DFT results

Compound & Symmetry & Case & Theory & V/N [Å³/atom] & expt. \\
\hline
α-quartz germanium dioxide & P3221, trigonal & +1.5% (11-20) biaxial strain & PBE & 14.6 & unstrained GeO2 (P3121): volume = 13.54 Å³/atom (298 K, diffraction) \\